Simulation summary

Compound  Symmetry  Case  Theory  Remark  Result  measured
ZrMoSe3Te  P3m1  +1% biaxial strain in (0001), no Poisson relaxation  LDA  -  density of states N(E) averaged over approximately E_F ± 0.2 eV 0.389 states/eV per atom; total energy per atom referenced to zero strain 1.458 meV atom⁻¹; average in-plane stress (σ_xx + σ_yy)/2 (tensile > 0) 1.292 GPa  -
zinc blende cadmium selenide  -  -3% strain applied along the [111] axis  MN15  -  theoretical minimum direct band gap 2.399 eV  unstrained CdSe (zincblende, F-43m): band gap = 1.7 eV (300 K)
MgLa2SnO6  R-3  -  PBEsol  without LO-TO splitting  highest-frequency Γ mode without LO–TO splitting 665 1/cm  MgLa2SnO6 (P21/c): highest zone-centre phonon = 668.6 cm⁻¹ (powder, Raman)
yttrium sulfide  C2/c  -  PBEsol  -  theoretical band gap E_g 1.64 eV  Y2S3 (monoclinic, P21/m): band gap = 2.58 eV
titanium orthosilicate  F-43m  +3% biaxial strain in (001), no Poisson relaxation  r2SCAN  -  mean nearest-neighbor separation 1.681 Å; shortest Ti nearest-neighbour distance 1.839 Å; longest Ti–neighbour distance in the first coordination sphere 1.839 Å  -
Hf2Zr2Se4STe3  Pm  -  HSE06+D3(BJ)  doubtful: the cell and its end members may not have kept one structure  excess enthalpy over a mechanical mixture of Pm Hf2Zr2S5Te3 and Pm Hf2Zr2Se5Te3 1.100 meV atom⁻¹  -
W2TaMo3  P4mm  -  EAM (force field)  -  G_H 120.9 GPa; Young's modulus (Voigt–Reuss–Hill average) 315.9 GPa; C11 431.5 GPa; C12 191.3 GPa; C13 193.0 GPa; C33 432.5 GPa  -
KAuTe  F-43m  -  PBEsol  doubtful: the cell is unstable against strain in DFT  C11 71.56 GPa; C12 25.49 GPa; C44 -92.88 GPa  -
V5RhAl2  P-4m2  -  r²SCAN+SOC  -  density of states N(E) averaged over approximately E_F ± 0.2 eV 0.629 states/eV per atom  -
rhombohedral BiFeO3  R3c  -1.5% uniaxial strain along [0001]  MACE-MPA-0 (machine-learned potential)  without LO-TO splitting  highest-frequency Γ mode without LO–TO splitting 544 1/cm  unstrained BiFeO3 (rhombohedral R3c): highest zone-centre phonon = 525 cm⁻¹ (bulk sample, E mode, Raman spectroscopy)
Al2SSe2  Cc  -  r2SCAN  -  V/N 24.4 A^3/atom  -
SrPdAuSi2  F222  -  HSE06  -  V/N 19.1 A^3/atom  -